First-principles data

Measurements on Ni3Nb (Pmmn) find a volume of 12.44 Å³/atom (diffraction). With OFR2, we obtain for δ-Ni3Nb a V/N of 11.9 A^3/atom. As measured, AgSbO3 (Fd-3m) has a volume of 13.44 Å³/atom (298 K, diffraction). Calculations on AgSbO3 (space group Fd-3m) with HSE06+D3 yield a V/N of 13.3 A^3/atom. Experiment gives C (P63/mmc) a volume of 8.82 Å³/atom (diffraction). Calculations on hexagonal graphite (C) with DFT (PBE) (remark: it relaxed far from the starting structure) yield a V/N of 11.5 A^3/atom. As measured, Nb2NiO6 (Pbcn) has a volume of 11.09 Å³/atom (diffraction). With r²SCAN+U, we obtain for columbite-type Nb2NiO6 a V/N of 11.2 A^3/atom. Experimentally, Al2Cu (I4/mcm) has a volume of 14.96 Å³/atom (diffraction). Calculations on khatyrkite (Al2Cu) with OFR2 yield a V/N of 14.3 A^3/atom. With r²SCAN+D4, we obtain for hexagonal Pb3Y5 (space group P63/mcm, hexagonal) a V/N of 29.2 A^3/atom. With r2SCAN meta-GGA, we obtain for rhombohedral InNaO2 (space group R-3m, rhombohedral) a V/N of 12.4 A^3/atom. Calculations on tetragonal Ag2Lu (space group I4/mmm, tetragonal) with HSE06 hybrid DFT yield a V/N of 20.7 A^3/atom. In experiments on Rh3Th7 (P63mc), the volume is 27.40 Å³/atom (diffraction). Calculations on hexagonal Rh3Th7 (space group P63mc, hexagonal) with PET-OMat (a learned potential that was trained on PBE), at its own relaxed structure and not DFT's yield a V/N of 27.4 A^3/atom. As measured, Cu3Ba2NaS5 (C2/m) has a volume of 21.35 Å³/atom (293 K, diffraction). With r²SCAN+rVV10, we obtain for monoclinic Cu3Ba2NaS5 (space group C2/m, monoclinic) a V/N of 21.0 A^3/atom. Experiment gives CdTe (F-43m) a volume of 34.01 Å³/atom (diffraction). Calculations on zinc-blende CdTe (space group F-43m) with BLYP yield a V/N of 38.7 A^3/atom. As measured, KV2O4(IO3)3 (Ima2) has a volume of 15.30 Å³/atom (293 K, diffraction). Calculations on KV2O4(IO3)3 (space group Ima2) with r²SCAN+D3 yield a V/N of 14.7 A^3/atom.